Computed values

r²SCAN run on Ge2STe (P4/mmm) finished: mean atomic volume = 23.3 Å^3/atom
r²SCAN+D3(BJ) run on B2NP (Cmm2) finished: mean atomic volume = 12.9 Å^3/atom
SevenNet-l3i5 (machine-learned potential) run on Pb5GeSi2 (Cm) finished: mean atomic volume = 35.0 Å^3/atom
PBEsol run on cubic lead titanium oxide (Pm-3m), at 12 GPa finished: mean atomic volume = 11.4 Å^3/atom; vs expt.: PbTiO3 (P4mm) at ambient pressure: volume = 12.68 Å³/atom (298 K, diffraction)
PBEsol run on Sn3HfSe8 (I-42m) finished: mean atomic volume = 24.9 Å^3/atom
CHGNet 0.3.0 (machine-learned potential) run on Fe5Si3 (P63/mcm), +2% biaxial strain in the (0001) plane finished: mean atomic volume = 11.4 Å^3/atom; vs expt.: unstrained Fe5Si3 (P63/mcm): volume = 11.58 Å³/atom (diffraction)
r²SCAN run on Al4NiRhMo2 (R-3m) finished: mean atomic volume = 13.8 Å^3/atom
PBE+D3(BJ) run on Re2Nb2Se7Te (Pm) finished: mean atomic volume = 20.7 Å^3/atom